4H-SnS2, uniaxial [11-20] strain of +2%, laterally clamped by r²SCAN+D3(BJ) -> strong-absorption edge at α = 10 × 10⁴ cm⁻¹ 2.717 eV, reflectance R at λ = 589 nm 25.93 %, index of refraction at 589 nm 3.074, 589 nm extinction coefficient 0.038, index of refraction at 193 nm 2.399, 193 nm extinction coefficient 2.345 [experiment: unstrained SnS2 (P-3m1): refractive index = 2.16 (along c)]
SnSe [I4/mmm], on the lattice of PbSe by DFT (LDA) -> strong-absorption edge at α = 10 × 10⁴ cm⁻¹ 0.967 eV, reflectance R at λ = 589 nm 57.97 %, index of refraction at 589 nm 4.447, 589 nm extinction coefficient 3.557, index of refraction at 193 nm 1.407, 193 nm extinction coefficient 1.347 [experiment: unstrained SnSe (Pnma): refractive index = 3.595 (long-wavelength limit, n infinity)]
Hf1 Pt1 S8 Sn2 [No. 156], under biaxial strain of +3.6% in the (0001) plane by r²SCAN+rVV10 -> strong-absorption edge at α = 10 × 10⁴ cm⁻¹ 1.912 eV, reflectance R at λ = 589 nm 33.71 %, index of refraction at 589 nm 3.543, 589 nm extinction coefficient 0.861, index of refraction at 193 nm 2.224, 193 nm extinction coefficient 1.758
C6 Hf1 Si4 Ti1 [No. 8] by hybrid DFT (HSE06) -> strong-absorption edge at α = 10 × 10⁴ cm⁻¹ 3.154 eV, reflectance R at λ = 589 nm 28.43 %, index of refraction at 589 nm 3.284, 589 nm extinction coefficient 0.006, index of refraction at 193 nm 2.039, 193 nm extinction coefficient 1.750
Cl4 I2 Rb2 Sn1 [No. 139] by GW (G0W0 from r²SCAN) -> strong-absorption edge at α = 10 × 10⁴ cm⁻¹ 4.834 eV, reflectance R at λ = 589 nm 7.640 %, index of refraction at 589 nm 1.764, 589 nm extinction coefficient 0.000, index of refraction at 193 nm 1.924, 193 nm extinction coefficient 0.055
H2 O3 Sn2 [No. 148] by TM -> strong-absorption edge at α = 10 × 10⁴ cm⁻¹ 3.620 eV, reflectance R at λ = 589 nm 11.79 %, index of refraction at 589 nm 2.046, 589 nm extinction coefficient 0.000, index of refraction at 193 nm 1.933, 193 nm extinction coefficient 0.750
Cs1 F6 K1 Te1 [No. 149] by hybrid DFT (HSE06) -> strong-absorption edge at α = 10 × 10⁴ cm⁻¹ 5.536 eV, reflectance R at λ = 589 nm 3.585 %, index of refraction at 589 nm 1.467, 589 nm extinction coefficient 0.000, index of refraction at 193 nm 0.902, 193 nm extinction coefficient 1.269
Bi4 Ge3 O12 [No. 139], uniaxial strain ∥ [110]: +4.5% by SCAN -> strong-absorption edge at α = 10 × 10⁴ cm⁻¹ 4.007 eV, reflectance R at λ = 589 nm 19.64 %, index of refraction at 589 nm 2.592, 589 nm extinction coefficient 0.003, index of refraction at 193 nm 2.415, 193 nm extinction coefficient 1.685 [experiment: unstrained Bi4 Ge3 O12 (I-43d): refractive index = 2.15 (mean index)]
Ca1 O3 Sn1 [No. 127] by TASK -> strong-absorption edge at α = 10 × 10⁴ cm⁻¹ 5.254 eV, reflectance R at λ = 589 nm 8.542 %, index of refraction at 589 nm 1.826, 589 nm extinction coefficient 0.000, index of refraction at 193 nm 2.069, 193 nm extinction coefficient 0.278
Co1 H6 Rb3 [No. 225], under biaxial strain of -1.2% in the (111) plane by B1WC -> strong-absorption edge at α = 10 × 10⁴ cm⁻¹ 5.686 eV, reflectance R at λ = 589 nm 8.173 %, index of refraction at 589 nm 1.801, 589 nm extinction coefficient 0.000, index of refraction at 193 nm 2.264, 193 nm extinction coefficient 1.550
Ni2In-type SrF2 [No. 194], at a pressure of 12 GPa by r²SCAN-L -> strong-absorption edge at α = 10 × 10⁴ cm⁻¹ 8.135 eV, reflectance R at λ = 589 nm 5.657 %, index of refraction at 589 nm 1.624, 589 nm extinction coefficient 0.000, index of refraction at 193 nm 1.769, 193 nm extinction coefficient 0.000 [experiment: SrF2 (Fm-3m) at ambient pressure: refractive index = 1.44 (nominal over transparency range)]
Al1 Hf4 In1 Pt4 Sb2 [No. 82] by DFT (r2SCAN) -> strong-absorption edge at α = 10 × 10⁴ cm⁻¹ 1.958 eV, reflectance R at λ = 589 nm 46.55 %, index of refraction at 589 nm 5.177, 589 nm extinction coefficient 0.766, index of refraction at 193 nm 2.257, 193 nm extinction coefficient 2.432
Au3 K1 Li1 Na1 P2 [No. 160] by hybrid DFT (HSE06) -> strong-absorption edge at α = 10 × 10⁴ cm⁻¹ 1.353 eV, index of refraction at 589 nm 3.037, index of refraction at 193 nm 1.349, 193 nm extinction coefficient 1.436
Ba1 Li2 O4 Si1 [No. 121], +2% biaxial (100) strain at constant perpendicular cell length by B3PW91 -> strong-absorption edge at α = 10 × 10⁴ cm⁻¹ 7.702 eV, reflectance R at λ = 589 nm 6.459 %, index of refraction at 589 nm 1.681, 589 nm extinction coefficient 0.000, index of refraction at 193 nm 1.906, 193 nm extinction coefficient 0.000
Cu1 F2 H4 O2 [No. 12] by LAK -> strong-absorption edge at α = 10 × 10⁴ cm⁻¹ 5.377 eV, reflectance R at λ = 589 nm 4.985 %, index of refraction at 589 nm 1.575, 589 nm extinction coefficient 0.019, index of refraction at 193 nm 1.404, 193 nm extinction coefficient 0.198 [experiment: refractive index = 1.502 (powder, at 589 nm, least principal value, grain immersion)]
Cd1 Mg3 O4 [No. 25] by mBJ -> strong-absorption edge at α = 10 × 10⁴ cm⁻¹ 4.636 eV, reflectance R at λ = 589 nm 5.856 %, index of refraction at 589 nm 1.639, 589 nm extinction coefficient 0.000, index of refraction at 193 nm 1.639, 193 nm extinction coefficient 0.255